* CdIn2GeN4 in Pmn21: HSE06+D3 net magnetization 0.0 μ_B/atom
* Pb₅V₃O₁₂ in No. 176: r2SCAN (remark: the magnetic order is undecided) net magnetization 0.0 μ_B/atom
* Y3Co8Sn4 in P63mc: r2SCAN (remark: the magnetic order is undecided) net magnetization 0.0 μ_B/atom; vs observed: saturation moment per atom = 0.1693 μB (polycrystal, 2 K, isothermal magnetisation)
* zinc cyanamide (ZnCN₂) in No. 122: HSE06 net magnetization 0.0 μ_B/atom
* Zr3NbO in Pm-3m: r2SCAN net magnetization 0.0 μ_B/atom
* CaMg₁₄NiO₁₆ in No. 47: r2SCAN+U net magnetization 0.0 μ_B/atom
* BiScO₄ in No. 109: r2SCAN+rVV10 net magnetization 0.0 μ_B/atom
* Sr₄In₂O₇ in No. 14: r2SCAN net magnetization 0.0 μ_B/atom
* Ca₂W₃O₈ in No. 8: r2SCAN+rVV10 net magnetization 0.0 μ_B/atom
* Na4IrO5 in I4: r2SCAN net magnetization 0.0 μ_B/atom
* Sr₂Si₃O₈ in No. 14: r2SCAN0 net magnetization 0.0 μ_B/atom
* braunite (Mn₇SiO₁₂): r2SCAN+U net magnetization 1.4 μ_B/atom